Computed values

Task: estimate the G0W0 from r2SCAN result for B2 Cs1 Nb1 O6 (Pmn2$_{1}$) (structure relaxed at the r²SCAN level).
Answer: theoretical band gap 5.81 eV

Q: What does HSE06 give for alpha-BiB3O6 (C2)?
A: The theoretical band gap is 5.42 eV.
When BiB3O6 (C2) is measured, the band gap is 4.55 eV (single crystal).

Q: What does r2SCAN0 give for empressite (AgTe)?
A: The theoretical band gap is 1.63 eV.
As measured, it has a band gap of 0.73 eV (orthorhombic).

Q: What does r2SCAN+D3 give for Be4Si2O7(OH)2 (Cmc21)?
A: The theoretical band gap is 6.76 eV.

Q: What does PBE0 give for full-Heusler Ru$_{2}$TiSn?
A: The theoretical band gap is 1.30 eV.

Task: estimate the optB88-vdW result for Pb7Bi4Se13 (C2/m).
Answer: theoretical band gap 0.58 eV
When it is measured, the band gap is 0.29 eV (monoclinic).

Q: What does B3LYP give for orthorhombic SmCrO$_{3}$ (remark: 4f levels left out)?
A: The theoretical band gap is 4.46 eV.

Q: What does PBE0 give for Cs2 Hg3 S4 (Ibam)?
A: The theoretical band gap is 3.50 eV.
Measurements on it find a band gap of 2.81 eV (direct).

Q: What does HLE17 give for Na2 O11 Ta4 (R$\bar{3}$c) (structure relaxed at the r²SCAN level)?
A: The theoretical band gap is 3.57 eV.
Experimentally, Na2 O11 Ta4 (R-3c) has a band gap of 4.1 eV (powder, UV-vis diffuse reflectance).

Task: estimate the HSEsol result for hexagonal La2O2S (P-3m1).
Answer: theoretical band gap 3.99 eV

Task: estimate the HSE06+D3 result for BiNbO4 (Pnna).
Answer: theoretical band gap 4.32 eV
When it is measured, the band gap is 3.08 eV (powder, diffuse reflectance).

Task: estimate the PBE0 result for Ba1 F3 Li1 (Pm$\bar{3}$m).
Answer: theoretical band gap 9.50 eV
When it is measured, the optical gap is 10.08 eV (single crystal, VUV absorption edge).